[DD-RSH-CAM] AlBO3 (C2/c): calculated band gap = 10.6 eV
[hybrid DFT (HSE06)] CsRb₂Ta₃O₆(BO₃)₂ (Amm2): calculated band gap = 4.1 eV
[r2SCANh] Ag₃Sn₂Ge₃P₆ (I4̄3m): calculated band gap = 0.6 eV
[r2SCANh] Ga₂Se₅ (Pnnm): calculated band gap = 1.8 eV
[hybrid DFT (HSE06)] KBa₃Sn₅SbO₁₆ (P2₁/m): calculated band gap = 3.9 eV
[r2SCAN+rVV10] arsenic monosulfide (C2/c): calculated band gap = 1.9 eV [measured: As4S4 (P21/c): band gap 2.4 eV (single crystal, photoconductivity threshold)]
[hybrid DFT (HSE06)] NbSbO₄ (Pna2₁): calculated band gap = 3.7 eV [measured: band gap 3.12 eV (powder)]
[hybrid DFT (HSE06)] CsTlTi₄V₆O₂₄ (R3̄): calculated band gap = 3.6 eV
[hybrid DFT (HSE06)] NaInSn3Ge2 (P21212): calculated band gap = 0.4 eV
[hybrid DFT (HSE06)] Rb₂Li₂HgCdS₄ (P4̄m2): calculated band gap = 2.5 eV
[DD-r2SCANH with spin-orbit coupling] ZnGa₂GeN₄ (I4̄2m): calculated band gap = 3.4 eV [measured: ZnGa2GeN4 (alloy, P63mc): band gap 3.02 eV]
[hybrid DFT (HSE06)] ordoñezite (zinc antimonate): calculated band gap = 2.9 eV [measured: optical gap 3.38 eV (the weak onset of a forbidden direct transition, at an unstated temperature, from a Tauc plot, on a single crystal)]
[hybrid DFT (HSE06)] Al₆O₃(PO₄)₄ (C2): calculated band gap = 6.9 eV
[DD-RSH-CAM] AlP₃N₆ (Ia3̄): calculated band gap = 4.4 eV
[G0W0 with spin-orbit coupling] Li₅SbO₅ (C2/m): calculated band gap = 5.7 eV
[hybrid DFT (HSE06)] RbRhTe₂ (P6₃/mmc): calculated band gap = 1.0 eV
[hybrid DFT (HSE06)] SnWMo₂O₈ (P1̄): calculated band gap = 0.3 eV
[DD-r2SCANH with spin-orbit coupling] La₃BiO₇ (Cmcm): calculated band gap = 3.5 eV
[hybrid DFT (HSE06)] caesium germanium iodide (R3m): calculated band gap = 1.1 eV [measured: band gap 1.6 eV]
[HSE06+D3] WMo3S8 (R3m): calculated band gap = 1.3 eV
[G0W0 with spin-orbit coupling] lead titanium oxide (Cmcm): calculated band gap = 3.4 eV
[DD-r2SCANH with spin-orbit coupling] MgZn₂O₃ (Imm2): calculated band gap = 4.4 eV [measured: MgZn2O3 (alloy, P63mc): band gap 3.99 eV (film, optical transmission)]
[hybrid DFT (HSE06)] Bi₂TeS₂ (R3̄m): calculated band gap = 1.3 eV
[hybrid DFT (HSE06)] BeThO₃ (Pm3̄m): calculated band gap = 4.0 eV